DFT results

| Crystal | Symmetry | Case | Method | Remark | Result | measured |
|---|---|---|---|---|---|---|
| ZnCdSi2As4 | C2, #5 | - | GGA-PBEsol | - | calculated energy gap 0.82 eV | - |
| SrPdCuGe2 | I-4m2, #119 | (100) face, 6.5 Å thick film | DFT-LDA | - | density of states N(E) averaged over approximately EF ± 0.2 eV 0.661 states/eV per atom | - |
| HgHI | P1 | sheet, 1 layer | rev-vdW-DF2 | - | cleavage energy Ecl 0.09 J m⁻² | - |
| Ga4SeSTe4 | Cm, #8 | - | PET-OMat-S (machine-learned potential) | - | polycrystalline shear modulus in the Voigt-Reuss-Hill approximation 15.71 GPa; polycrystalline Young's modulus (Hill) 37.71 GPa; ω_max(Γ) of the simulation cell 347.4 cm-1; formation energy referenced to the Imm2 phases of Ga2SeTe2 and Ga2STe2 0.342 meV per atom; isotropic Poisson ratio (VRH) 0.200; polycrystalline longitudinal sound velocity 2.933 km/s | - |
| Cu2ZnSiSTe3 | Cm, #8 | gallium-for-zinc substitution, 1/4 substitution | optB88-vdW | doubtful: it includes the strain energy of another functional's geometry | substitution energy E_sub 0.71 eV | - |
| YPd7Si2 | I4/mmm | - | SevenNet-l3i5 (machine-learned potential) | - | heat of formation -0.77 eV atom⁻¹ | - |
| sodium strontium orthoborate (NaSrBO3) | P21/c, #14 | neutral strontium vacancy, simulation box of 48 atoms | r2SCAN meta-GGA | - | average outward movement of the atoms coordinating the defect site 0.170 Å; max. displacement of host atoms 0.337 Å | - |
| Sc2CoAs | Amm2, #38 | - | AM05 | - | density of states N(E) averaged over approximately EF ± 0.4 eV 0.771 states/eV per atom | - |
| Hf4Co7Ge6 | Im-3m, #229 | tantalum-for-hafnium substitution, 1/8 substitution | vdW-DF-cx | - | density of states N(E) averaged over approximately EF ± 0.4 eV 0.578 states/eV per atom | - |
| MnFe2Al3 | P4/mmm, #123 | (101) face, 10.8 Å thick film | GGA-PBEsol | - | electron work function 4.09 eV | - |
| LaIr2Al3 | Cmcm, #63 | - | SOGGA | - | density of states N(E) averaged over approximately EF ± 0.4 eV 0.473 states/eV per atom | - |
| SnPtTe2S2 | P-1, #2 | - | OFR2 | - | reflectance at 589 nm 49.03 %; index of refraction n for 589 nm light 3.951; extinction coefficient at 589 nm 2.549; index of refraction n for 193 nm light 1.354; extinction coefficient at 193 nm 2.062 | - |
| Ga3AlAs2Sb2 | Pm, #6 | neutral aluminum-on-antimony antisite defect (next to 4 Ga), relative to the pure elements, supercell of 32 atoms | MACE-MPA-0+D3(BJ) (machine-learned potential) | - | formation enthalpy 1.15 eV | - |
| ZrCoBi | F-43m, #216 | - | PBEsol+DMFT | - | largest lasting magnetic moment of any d shell in the paramagnetic regime 0.049 Bohr magnetons; instantaneous d-shell moment (maximum over sites) 1.353 Bohr magnetons | - |
| Zr2PtSi2 | P4/mbm, #127 | (100) face, 9.5 Å thick film | DFT-LDA | - | density of states N(E) averaged over approximately EF ± 0.2 eV 0.577 states/eV per atom | - |
| Hf3Zr2S2Se8 | Cm, #8 | sheet, 2-layer | HSEsol+SOC | - | valence band maximum below the vacuum level 6.08 eV | - |
| Cs2SrZn2S4 | C2/m, #12 | (110) face, 11.8 Å thick film | HSE06 hybrid DFT | - | calculated energy gap 3.49 eV | - |
| ordered Sn2.5Si0.5N4 | R-3m, #166 | - | PET-OMAD-S+D3(BJ) (machine-learned potential) | - | atomic volume 12.1 Å³ per atom | - |
| Y3AgIn5 | P31m, #157 | - | vdW-DF | - | density of states N(E) averaged over approximately EF ± 0.4 eV 0.461 states/eV per atom | - |
| corundum-type Ti2O3 | R-3c | - | r2SCAN meta-GGA | - | length of lattice vector a 5.094 Å; cell parameter along the c axis 13.77 Å; calculated density 4.628 g cm⁻³; mean nearest-neighbour (NN) spacing 2.013 Å; minimum distance between any two atoms 2.013 Å | a = 5.148, c = 13.636 Å (298 K), density = 4.6 g/cm³ (trigonal) |
| BaCuAsS4 | I-4, #82 | - | DFT-LDA | doubtful: it includes the strain energy of another functional's geometry | heat of formation -0.76 eV atom⁻¹ | - |
| SrRhZn | - | (100) film, about 9 Å thick (on the ordered crystal's own axes), with Ru for the outermost Rh | HSE12s | - | density of states N(E) averaged over approximately EF ± 0.2 eV 0.431 states/eV per atom; spin polarization near EF 20.62 %; largest atomic spin magnetic moment 1.567 Bohr magnetons | - |
| Y4RhNi | C2/c, #15 | (010) face, 13.1 Å thick film | GGA-PBEsol | - | electron work function 2.98 eV | - |
| B2 ScZn | Pm-3m | (110) surface, 7.0 Å film | r2SCAN meta-GGA | - | surface energy per unit area 1.44 J m⁻² | - |
| Ta6Ir5Ru3Al2 | I4mm, #107 | - | vdW-DF2 | - | density of states N(E) averaged over approximately EF ± 0.4 eV 0.724 states/eV per atom | - |
| marcasite-type cobalt diselenide | - | - | DFT-LDA | doubtful: it includes the strain energy of another functional's geometry | heat of formation -0.41 eV atom⁻¹ | CoSe2 (phase not stated): formation enthalpy = -105.5 kJ/mol, or -0.36448 eV/atom (298 K) |
| VMoTaO6 | P-421m | - | GGA-PBEsol | - | atomic volume 10.7 Å³ per atom | - |
| SrTiNiAs2 | I-4m2, #119 | (100) face, 5.9 Å thick film | r2SCAN meta-GGA | - | density of states N(E) averaged over approximately EF ± 0.2 eV 0.320 states/eV per atom; largest atomic spin magnetic moment 0.603 Bohr magnetons | - |
| ordered Hg0.25Zn0.75Se | P3m1, #156 | - | r²SCANh | - | calculated largest energy gap near the Fermi level 1.271 eV; calculated occupied-unoccupied gap 1.271 eV | - |
| ordered Si0.5Ge2.5N4 | Pm, #6 | - | r2SCAN meta-GGA | - | length of lattice vector a 7.965 Å; unit cell dimension b 3.052 Å; cell parameter along the c axis 7.980 Å | - |
| GaAlS2Se | Cm | (010) surface, 9.3 Å film | HSE06 hybrid DFT | - | mean nearest-neighbour (NN) spacing 2.232 Å; slab thickness between the outermost nuclei 9.259 Å; minimum distance between any two atoms 2.167 Å | - |
| HfMnIr2Co2Al2 | P-4m2 | In substituting for Al (8-fold site), 1 in 8 | r2SCAN meta-GGA | - | substitution energy E_sub 1.83 eV | - |